1. Au3Cu (P63/mmc): EAM (force field) volume 15 Å³/atom [observed: Au3Cu (Pm-3m): volume = 15.58 Å³/atom (diffraction)]
2. Ga2Al5As4Bi3 (R3m): optPBE-vdW formation energy -0.2 eV/atom
3. Sn3Ni4Y2Mg (P-4m2): PET-OMat-S (machine-learned potential) lowest optical phonon at the zone centre (negative if imaginary) -38.78 cm⁻¹
4. AlScSi2 (P-3m1): DFT-r2SCAN bulk modulus 88 GPa
5. Ga2Ir3Nb (P4/mmm), pressure: 5 GPa: vdW-DF-C09 volume 14 Å³/atom
6. ordered Hf0.5Zr0.5IrCoIn (P-4m2): MGGAC density of states within about 0.2 eV of the Fermi level 0.306 states/eV per atom, spin polarisation near the Fermi level 86.59 %, largest spin moment on one atom 1.433 μB
7. HgCd5Se3Te3 (P3m1): MN12-SX calculated band gap 0.6 eV
8. BiPd9Fe2 (I4/mmm), pressure: 2.5 GPa: DFT-r2SCAN (remark: not the ground state) density of states within about 0.4 eV of the Fermi level 0.629 states/eV per atom, spin polarisation near the Fermi level -40.99 %, largest spin moment on one atom 3.625 μB